DFT results

elpasolite K2NaCrF6 | r²SCAN+U | maximum atomic magnetic moment μ_max 2.40 μ_B | saturation magnetization 0.25 T | FM stabilisation energy against the most favourable competing order 0.0 meV per magnetic atom
SrCoO3 [P4/mmm] | r²SCAN+U | maximum atomic magnetic moment μ_max 2.43 μ_B | saturation magnetization 0.60 T | absolute spin polarisation at the Fermi level 13 % | FM stabilisation energy against the most favourable competing order 33 meV per magnetic atom; vs measured: SrCoO3 (cubic perovskite, Pm-3m): ordered moment = 2.1 μB (polycrystal, for Co, electrochemical synthesis), saturation moment per atom = 0.5 μB
Cs2CuO2 [Ibam] | r2SCAN (remark: the magnetic order is undecided) | maximum atomic magnetic moment μ_max 0.58 μ_B | saturation magnetization 0.10 T | FM stabilisation energy against the most favourable competing order 0.0 meV per magnetic atom
CuNi2O3 [C2/c] | r²SCAN+U | maximum atomic magnetic moment μ_max 1.64 μ_B | saturation magnetization 0.00 T